With GGA-PBE, we obtain for a neutral oxygen monovacancy (next to 1 Pd) in orthorhombic Sr2PdO3 [Immm] (under +3.6% of biaxial strain in the (001) plane, 30-atom cell) a maximum host-atom displacement Δr_max of 0.250 Å.
With GGA-PBEsol, we obtain for the (100) surface of tetragonal Zr3Ga2 [P4/mbm] (7.3 Å film) a nearest-neighbor distance averaged over all atoms of 2.715 Å, a height difference between the highest and lowest nuclei in the film of 5.804 Å and a min. internuclear distance of 2.611 Å.
With r²SCAN, we obtain for Cd5Hg3SSeTe6 [P1] a formation energy per atom of -0.45 eV per atom.
Calculations on a substitutional bismuth impurity at the silicon site (site 4 of 4) in trigonal TiSiC2 [P3m1] (1 in 12) with DFT-LDA (remark: doubtful: it includes the strain energy of another functional's geometry) yield a ΔE_sub of 4.07 eV.
Calculations on the (110) surface of GaAs (4.1 Å film) with DFT-LDA yield a surface energy per unit area of 0.66 J/m². As measured, it has a surface energy of 0.87 J/m² ((110) face, fracture energy, fracture experiments).
With rev-vdW-DF2, we obtain for the (11-20) surface of trigonal Ti3AlN4 [P3m1] (4.8 Å film) (remark: doubtful: it includes the strain energy of another functional's geometry) a surface energy per unit area of 1.77 J/m².
Calculations on tetragonal YNi2Si2 [I4/mmm] with PET-OMat-S (machine-learned potential) yield an atomic volume of 14.9 Å3/atom. As measured, it has a volume of 14.97 Å³/atom (diffraction).
With GGA-PBEsol, we obtain for a neutral Al-on-P antisite (next to 1 Al and 3 Ga) in GaAlP2 [R3m] (28-atom cell, from the pure elements) a formation energy E_f of 3.54 eV.
With PBE+D3(BJ), we obtain for trigonal ZrSn2S3Se3 [P3m1] a lattice constant a of 3.716 Å, a lattice constant c of 17.64 Å, a ρ of 5.211 g/cm3, a nearest-neighbor distance averaged over all atoms of 2.634 Å and an average distance from Zr to its 6 nearest neighbors of 2.679 Å.
With HSE06@PBE, we obtain for the (11-20) surface of Zn2SeTe [P3m1] (6.3 Å film) an EA of 3.35 eV.
Calculations on the (001) surface of bcc Fe [Im-3m] (8.5 Å film) with DFT-LDA yield a mean density of states in a window of roughly ±0.2 eV centred on EF of 1.482 states/eV per atom, a spin polarization around the Fermi energy of -29.82 % and a maximum local spin moment of 2.865 Bohr magnetons.
Calculations on a substitutional silver impurity at the gold site (site 1 of 3) in monoclinic Au5CuSn6 [C2/m] (1 in 15) with GGA-PBEsol yield a ΔE_sub of 0.40 eV.
With DFT-LDA, we obtain for monoclinic ordered Hf0.5Zr0.5In [P2_1/m] (remark: doubtful: it includes the strain energy of another functional's geometry) a formation energy per atom of -0.20 eV per atom.
Calculations on triclinic In2Ga4ScAlO12 [P1] with GGA-PBE yield an atomic volume of 11.9 Å3/atom.
Calculations on the (001) surface of orthorhombic CoTe2 [Pnnm] (3.9 Å film) with MACE-MPA-0 (machine-learned potential) yield a surface energy per unit area of 0.43 J/m².
Calculations on the (100) surface of ε-Ti2N (5.0 Å film) with GGA-PBE yield a surface energy per unit area of 2.62 J/m².
With PBE+D3(BJ), we obtain for an isolated sheet of monoclinic ordered Mo0.5W0.5Se2 [C2/m] (1 layer) a nearest-neighbor distance averaged over all atoms of 2.532 Å, a thickness excluding van der Waals radii of 3.360 Å, a lattice constant a of 3.285 Å and a lattice constant b of 5.690 Å.
Calculations on a substitutional aluminum impurity at the silicon site (next to 2 Ge, 4 Ti and 3 Zr) in monoclinic ordered Zr0.5Ti0.5Si0.5Ge0.5 [Pm] (25% Al) with PW91 yield a mean density of states in a window of roughly ±0.4 eV centred on EF of 0.424 states/eV per atom.
With GGA-PBEsol, we obtain for the (110) surface of ZrTaC2 [P4/mmm] (4.6 Å film) a mean density of states in a window of roughly ±0.2 eV centred on EF of 0.305 states/eV per atom.
Calculations on the (101) surface of tetragonal Na2Zn [I4/mcm] (11.2 Å film) with PBE+D3(BJ) (remark: doubtful: it includes the strain energy of another functional's geometry) yield a surface energy per unit area of 0.42 J/m².
With GGA-PBE, we obtain for the (110) surface of tetragonal TiTaRu2 [P4/mmm] (4.3 Å film) (remark: doubtful) a mean density of states in a window of roughly ±0.2 eV centred on EF of 0.797 states/eV per atom.
With WC, we obtain for the (100) surface of monoclinic Zr5CN4 [C2/m] (18.7 Å film) (remark: doubtful: it includes the strain energy of another functional's geometry) a surface energy per unit area of 2.98 J/m².
Calculations on BaH2GeO4 [I-42d] with r²SCAN yield an atomic volume of 12.7 Å3/atom.
Calculations on the (10-11) surface of rhombohedral IrCo6 [R-3] (12.5 Å film) with GGA-PBEsol yield a net magnetization of 1.47 Bohr magnetons per atom.
With GGA-PBEsol, we obtain for the (001) surface of Rh (9.5 Å film) a nearest-neighbor distance averaged over all atoms of 2.634 Å, a height difference between the highest and lowest nuclei in the film of 7.451 Å and a min. internuclear distance of 2.622 Å.
Calculations on trigonal In2GaAs3 [P3m1] with GGA-PBE yield a lattice constant a of 4.274 Å and a lattice constant c of 10.48 Å.
Calculations on a neutral indium monovacancy in hexagonal InGa2P3 [P6_3mc] (36-atom cell) with DFT-LDA yield a maximum local spin moment of 0.632 Bohr magnetons.
With SevenNet-l3i5+D3(BJ) (machine-learned potential), we obtain for InGaS3 [R32] (remark: without LO-TO splitting) a highest-frequency Γ mode without LO–TO splitting of 342 1/cm.
With MACE-MPA-0 (machine-learned potential), we obtain for Ge a longitudinal acoustic velocity (polycrystalline average) of 5.041 km s⁻¹, a transverse elastic wave velocity in the polycrystal of 2.884 km s⁻¹ and a θD from the mean sound velocity of 333.6 K. Experiment gives it a longitudinal speed of sound of 5.18 km/s (293 K), a transverse speed of sound of 3.18 km/s (298 K, quasi-isotropic) and a Debye temperature of 374 K (diamond, 300 K).
With GGA-PBEsol, we obtain for the (001) surface of rock-salt ScS (15.4 Å film) a surface energy per unit area of 0.59 J/m².
Calculations on monoclinic ordered Sn0.25Si0.25Ge0.5 [Pm] with r²SCAN yield an average distance from Si to its 4 nearest neighbors of 2.453 Å.
With GGA-PBEsol, we obtain for monoclinic Tl3AsSeS2 [Cm] a formation energy per atom of -0.28 eV per atom.